Calculated properties

Calculations on InSn₅Te₄ (I4/mmm, #139) with r²SCAN yield an atomic volume of 31.2 Å³/atom.
With HSE06, we obtain for NaBC5 (P-6m2) an atomic volume of 11.0 Å³/atom.
With r²SCAN, we obtain for MnAlAsSe (Pmm2) an atomic volume of 23.8 Å³/atom.
With PBEsol, we obtain for CuZn₂Al (P4mm, #99) an atomic volume of 13.7 Å³/atom.
Calculations on La₈BiSe₇ (Fm3̄m, #225) with r²SCAN yield an atomic volume of 29.5 Å³/atom.
Calculations on Ag₃PSe₄ (P2₁2₁2, #18) with r2SCAN+rVV10 yield an atomic volume of 24.5 Å³/atom.
Calculations on Cu2BeO3 (Pmmn) with r2SCAN+U+rVV10 yield an atomic volume of 9.5 Å³/atom.
Calculations on YCo₄Ga (Cmmm, #65) with revTPSS yield an atomic volume of 13.9 Å³/atom.
Calculations on ZnAl₂GeSb₄ (I4̄, #82) with r2SCAN+rVV10 yield an atomic volume of 28.6 Å³/atom.
With r2SCAN+rVV10, we obtain for sulvanite-type Cu₃VSe₄ an atomic volume of 21.2 Å³/atom.
With r²SCAN, we obtain for KBa₃Ta₄O₁₂ (Im3̄m, #229) an atomic volume of 13.5 Å³/atom.
With HSE06, we obtain for K3NaLi2P18 (P1) an atomic volume of 25.9 Å³/atom.
With r2SCANh, we obtain for CsLu(O₂)₂ (I4₁/a, #88) an atomic volume of 18.2 Å³/atom.
With r2SCANh, we obtain for Li2GeP2 (I-42d) an atomic volume of 18.6 Å³/atom.
Calculations on Zn₂BiSb₃ (P4₁, #76) with r²SCAN yield an atomic volume of 32.2 Å³/atom.
With r2SCAN+U, we obtain for CsCuO2 (R-3) an atomic volume of 20.3 Å³/atom. Measurements on CsCuO2 (Cmcm) find a volume of 21.59 Å³/atom (diffraction).
With r2SCANh, we obtain for AcAs (Fm3̄m, #225) an atomic volume of 33.4 Å³/atom.
With PBEsol, we obtain for PdAu₃H (P4/mmm, #123) an atomic volume of 13.6 Å³/atom.
Calculations on K₃TeSe₂Cl (Amm2, #38) with r2SCAN+rVV10 yield an atomic volume of 32.7 Å³/atom.
Calculations on MnScO3 (P63cm) with r2SCAN+U yield an atomic volume of 11.0 Å³/atom.
With r2SCAN+rVV10, we obtain for Bi₂O₅ (C2/c, #15) an atomic volume of 13.3 Å³/atom.
Calculations on Ni₄Be₃Si₂ (R3̄m, #166) with PBEsol yield an atomic volume of 10.1 Å³/atom.
With r²SCAN, we obtain for Mg₂B₂O₅ (P1̄, #2) an atomic volume of 9.5 Å³/atom. In experiments on it, the volume is 9.57 Å³/atom (diffraction).
Calculations on Ca₄ZrTi₃Si₄O₂₀ (P1̄, #2) with PBE0 yield an atomic volume of 11.8 Å³/atom.
Calculations on Ta6O (C2/c) with r²SCAN yield an atomic volume of 16.3 Å³/atom.
With r2SCAN+rVV10, we obtain for Na₂Ca₂N (R3̄m, #166) an atomic volume of 28.5 Å³/atom.
With r²SCAN, we obtain for Ir₂InSb (P6̄m2, #187) an atomic volume of 19.4 Å³/atom.
With r²SCAN, we obtain for NdLuSc₂O₆ (Pmn2₁, #31) an atomic volume of 12.4 Å³/atom.
Calculations on Cs2WO2F4 (Cm) with r²SCAN yield an atomic volume of 19.1 Å³/atom.
Calculations on HfTa4As5 (I41) with r2SCAN+rVV10 yield an atomic volume of 17.6 Å³/atom.
With r2SCAN+U, we obtain for Sr₂AgCuO₄ (C2/m, #12) an atomic volume of 15.1 Å³/atom.
Calculations on CsVO₃ (Pbcm, #57) with r²SCAN yield an atomic volume of 19.4 Å³/atom. When it is measured, the volume is 19.11 Å³/atom (diffraction).